First-principles data

| formula | space group | case | functional | remark | result | measured |
|---|---|---|---|---|---|---|
| La₄PdO₇ (lanthanum palladium oxide) | C2/m | - | DFT (PBE) | - | net spin moment 0.00 μB/atom | - |
| Cd5Zn3Se4S4 | P-4 | - | DFT (r2SCAN) | - | net spin moment 0.00 μB/atom | - |
| Ba₂CuSbO₆ | Fm-3m | - | hybrid DFT (HSE06) | - | HSE06 band gap 0.76 eV | - |
| HfZrO4 | P-4m2 | - | hybrid DFT (HSE06) | - | ΔEf -3.58 eV/atom | - |
| Ti2RuBe | Fm-3m | - | DFT (r2SCAN) | - | V/N 13.8 Å3/atom | - |
| Cs₂PdI₄Cl₂ | I4/mmm | - | DFT (r2SCAN) | - | ΔEf -1.09 eV/atom | - |
| LiMn₃VN₄ (lithium manganese vanadium nitride) | P-43m | - | r2SCAN+rVV10 | - | density 4.83 g/cm³; ΔE vs. competing phases 225 meV per atom; cohesive energy 4.65 eV/atom | - |
| RbYO₂ (rubidium yttrium oxide) | P6₃/mmc | - | hybrid DFT (HSE06) | - | theoretical lowest direct bandgap 5.44 eV | - |
| KVO₂ (potassium vanadium oxide) | Pna2₁ | - | DFT (r2SCAN) | - | V/N 16.0 Å3/atom | - |
| beta-Zn₂V₂O₇ | C2/m | - | r2SCAN+rVV10 | - | net spin moment 0.00 μB/atom | - |
| TlBi₃O₄Br₄ | Amm2 | - | vdW-DF3-opt2 | - | ΔEf -1.07 eV/atom | - |
| Ca₃FeIrO₆ (calcium iron iridium oxide) | R-3c | - | DFT (r2SCAN) | - | ΔEf -2.32 eV/atom | - |
| Co₂Pd₈Si (cobalt palladium silicide) | P4/mmm | - | DFT (r2SCAN) | - | largest atomic magnetic moment 2.32 μ_B; μ0M 0.00 T; magnitude of the spin polarization at the Fermi level 0.0 %; energy advantage of parallel spin alignment over the best alternative arrangement -197 meV per magnetic atom | - |
| Li₅Ni₃O₈ (lithium nickel oxide) | P2/c | - | DFT (r2SCAN) | - | net spin moment 0.00 μB/atom | - |
| Ce₂SbO₂ | I4/mmm | - | DFT (r2SCAN) | - | largest atomic magnetic moment 0.65 μ_B; μ0M 0.16 T; magnitude of the spin polarization at the Fermi level 75 %; energy advantage of parallel spin alignment over the best alternative arrangement 4 meV per magnetic atom | - |
| HgSiN2 | Pna21 | - | DFT (r2SCAN) | - | net spin moment 0.00 μB/atom | - |
| La₂MnN₃ (lanthanum manganese nitride) | Immm | - | hybrid DFT (HSE06) | - | theoretical lowest direct bandgap 1.02 eV; density 6.83 g/cm³ | - |
| KFe₂SbO₅ | R3 | - | r2SCAN+U | - | ΔEf -1.66 eV/atom | - |
| Ni₉H (nickel hydride) | I4/mmm | - | DFT (r2SCAN) | the magnetic order is undecided | net spin moment 0.61 μB/atom | - |
| CuCr₂Se₄ (copper chromium selenide) | Fd-3m | - | DFT (r2SCAN) | - | largest atomic magnetic moment 2.86 μ_B; μ0M 0.44 T; magnitude of the spin polarization at the Fermi level 52 %; energy advantage of parallel spin alignment over the best alternative arrangement 38 meV per magnetic atom | ordered moment 2.81 μB (for Cr, neutron diffraction), net moment 0.719 μB/atom (give or take 0.13, at 4.2 K, by magnetisation measurement) |
| Cs2MnFeCl6 | Amm2 | - | r2SCAN+rVV10 | - | density 3.74 g/cm³; ΔE vs. competing phases 2 meV per atom; cohesive energy 3.65 eV/atom | - |
| ZnIn₂Te₄ (zinc indium telluride) | Fd-3m | - | DFT (r2SCAN) | - | r2SCAN high-frequency relative permittivity 11.20 | - |
| NaRhSi2O6 | C2/c | - | r2SCAN+rVV10 | - | ΔEf -2.39 eV/atom | - |
| CdNiCrO4 | Imma | - | DFT (r2SCAN) | - | density 6.09 g/cm³; ΔE vs. competing phases 24 meV per atom; cohesive energy 4.57 eV/atom; electronic density of states at the Fermi level N(EF) 0.41 per eV per atom | - |
| UW₄C₄ (uranium tungsten carbide) | I4/m | - | DFT (r2SCAN) | - | net spin moment 0.18 μB/atom | - |
| CrSb₃O₆ | C2 | - | r2SCAN+U | - | V/N 13.3 Å3/atom | - |
| LuNi3Si2 | P6/mmm | - | DFT (r2SCAN) | - | net spin moment 0.00 μB/atom | - |
| Sr₂Pt₂InH (strontium platinum indium hydride) | Cc | ISPIN = 1 | DFT (r2SCAN) | - | density 8.49 g/cm³; cohesive energy 4.08 eV/atom; electronic density of states at the Fermi level N(EF) 0.35 per eV per atom | - |
| Rb₇Br₉ (rubidium bromide) | P2/m | - | r2SCAN+rVV10 | - | density 3.86 g/cm³; ΔE vs. competing phases 22 meV per atom; cohesive energy 2.93 eV/atom | - |
| intermetallic Hf₂Fe₁₇ | R-3m | - | DFT (r2SCAN) | - | V/N 13.0 Å3/atom | - |
| intermetallic TmMg₄Tl₅ | P4/m | - | a learned potential, which relaxed it where DFT didn't | - | relaxed volume (MLIP only) 23.51 Å3/atom; formation energy of the structure optimised solely with a machine-learnt potential -0.174 eV/atom; MLIP hull distance at the MLIP-optimized geometry 23 meV per atom | - |
| RbVBr₃ (rubidium vanadium bromide) | P6₃/mmc | - | DFT (r2SCAN) | - | theoretical lowest direct bandgap 2.47 eV | - |